r2SCAN predicts that V4MnNiIrSn (P-3m1) (remark: the magnetic order is undecided) has a magnetic moment per atom of 0.0 μ_B/atom. r2SCAN+rVV10 predicts that delafossite CuAlO2 (R-3m) has a volume of 10 Å3/atom. As measured, it has a volume of 10.04 Å³/atom (diffraction). r2SCAN predicts that BaGd2O4 (Pnma) has a mass density of 7.57 g/cm3, an energy relative to competing phases of -32 meV/atom and an atomisation energy per atom of 6.54 eV atom⁻¹. r2SCAN predicts that Mn2Fe3NiB3 (Fmmm) has a ΔHf of -0.2 eV atom⁻¹. r2SCAN+rVV10 gives AuSnF3 (P21/m) a ΔHf of -1.9 eV atom⁻¹. r2SCAN+rVV10 predicts that HgGe2Bi2 (P-1) has a magnetic moment per atom of 0.0 μ_B/atom. r2SCAN+rVV10 predicts that ScTiSbO6 (P321) has a ΔHf of -2.8 eV atom⁻¹. LDA gives Ca11La3Sm2O14 (P4mm) (compare: mixture) (remark: 4f moments left out) a maximum atomic moment m_max within the LDA of 0.00 μB. an optimally tuned hybrid (PBE-based) gives beta-cristobalite silicon(IV) oxide (I-42d) a calculated Eg,dir − Eg,fund (OT hybrid functional) of 0.00 eV, a tuned short-range exact-exchange mixing parameter of 40.0 % and a spread Ω of the Wannier function used in the optimal tuning of 1.23 Å². r2SCAN predicts that MgSi3 (P21/m) has a volume of 20 Å3/atom. r2SCAN+rVV10 predicts that PtSnS2 (P21/c) has a magnetic moment per atom of 0.0 μ_B/atom. r2SCAN predicts that Nb2V5Cu3 (Pmm2) has a largest atom-resolved magnetic moment of 1.55 μB, a magnetisation μ0M of 0.02 T and an absolute DOS spin polarization at EF of 2 %. r2SCAN+U+rVV10 gives KV3Si6O17 (C2/m) a ΔHf of -2.9 eV atom⁻¹. r2SCAN predicts that the (110) facet of BaReO3 (Pm-3m) (remark: may be polar) has a surface energy σ of 1.8 J m⁻². r2SCAN predicts that NaCaNi2Ti8N12 (C2/m) has a ΔHf of -1.4 eV atom⁻¹. r2SCAN+rVV10 predicts that Zn2P2S6 (zinc hexathiohypodiphosphate) (C2/m) has a mass density of 3.23 g/cm3, an energy relative to competing phases of -3 meV/atom and an atomisation energy per atom of 3.42 eV atom⁻¹. Measurements on it find a density of 3.207 g/cm³ (monoclinic, calculated from lattice parameters, X-ray).